At the GGA-PBEsol level, SnBa3Br2 in No. 71 shows a ΔHf of -1.5 eV per atom.

According to vdW-DF-cx, Al6AgNiRh4 in No. 12 (remark: doubtful: it includes the strain energy of another functional's geometry) has a ΔHf of -0.8 eV per atom.

When SnAg3 (Pmmn) is measured, the formation enthalpy is -18.8 kJ/mol (extrapolated from measurements at 327 to 427 K, at 298 K, by electromotive force measurements). At the r²SCAN level, SnAg3 in No. 44 shows a ΔHf of 0.1 eV per atom.

According to r²SCAN, AlCr5Ti6 in No. 71 (remark: doubtful: it includes the strain energy of another functional's geometry) has a ΔHf of 0.0 eV per atom.

According to MS2, Ga2CuTe4 in No. 111 (remark: doubtful: it includes the strain energy of another functional's geometry) has a ΔHf of -0.2 eV per atom.

At the r²SCAN level, BiAuF6 in No. 225 shows a ΔHf of -1.7 eV per atom.

According to GGA-PBEsol, Cu3AgPd2 in No. 123 has a ΔHf of -0.1 eV per atom.

According to MS1, PtSn2NbS8 in No. 10 (remark: doubtful: it includes the strain energy of another functional's geometry) has a ΔHf of -0.5 eV per atom.

At the PET-OMAD-S (machine-learned potential) level, InZn4Pt2Si in No. 187 shows a ΔHf of -0.3 eV per atom.

At the WC level, Sc4CAs2 in I4/mmm shows a ΔHf of -1.1 eV per atom.

According to GGA-PBEsol, CoCaF6 in No. 166 (remark: doubtful) has a ΔHf of -2.5 eV per atom.

At the rev-vdW-DF2 level, Pt2MoSe4Te2 in No. 8 shows a ΔHf of -0.3 eV per atom.

At the MS2 level, AuIrRh2Mg4 in No. 166 (remark: doubtful: it includes the strain energy of another functional's geometry) shows a ΔHf of -0.4 eV per atom.

At the PET-OMAD-S (machine-learned potential) level, K2AlGaSe4 in P1 shows a ΔHf of -1.0 eV per atom.

At the HSE06 level, NiBeMg5Se8 in No. 71 shows a ΔHf of -1.0 eV per atom.

At the r²SCAN level, ZrTaHf in No. 107 shows a ΔHf of 0.2 eV per atom.